Computed values

Calculations on AgCuGa2 [I-4m2] with PBEsol yield an atomic volume of 15 Å³ per atom.

With r2SCAN, we obtain for half-Heusler RhSnTa (+1.5% biaxial strain in the (001) plane) an atomic volume of 20 Å³ per atom.

With vdW-DF3-opt2, we obtain for GeMgSe2 [P-3m1] an atomic volume of 22 Å³ per atom.

Calculations on CoLaSn5 [P4/mmm] with optB86b-vdW yield an atomic volume of 24 Å³ per atom.

Experimentally, unstrained PtSi (Pnma) has a volume of 14.95 Å³/atom (diffraction). Calculations on orthorhombic PtSi [Pnma] (+2% uniaxial strain along [001]) with r2SCAN yield an atomic volume of 15 Å³ per atom.

With PET-OMat-S (machine-learned potential), we obtain for BaN2Zr [I-42d] an atomic volume of 20 Å³ per atom.

Calculations on Cl6Cs2GaLi [Fm-3m] (at 1 GPa) with r2SCAN yield an atomic volume of 25 Å³ per atom.

Calculations on Ag2HgS4Sn [I-42m] with HSE06 yield an atomic volume of 25 Å³ per atom.

Calculations on AlBeScSe4 [I-4] with PET-OMAD-S (machine-learned potential) yield an atomic volume of 24 Å³ per atom.

Calculations on Lu3S2Se [P-3m1] with GAM yield an atomic volume of 22 Å³ per atom.

In the lab, CrO2 (P42/mnm) shows a volume of 9.50 Å³/atom (diffraction). With PET-OMat-S (machine-learned potential), we obtain for CaF2-type CrO2 an atomic volume of 9 Å³ per atom.

Calculations on TiNbMoCo [F-43m] with PBEsol yield an atomic volume of 14 Å³ per atom.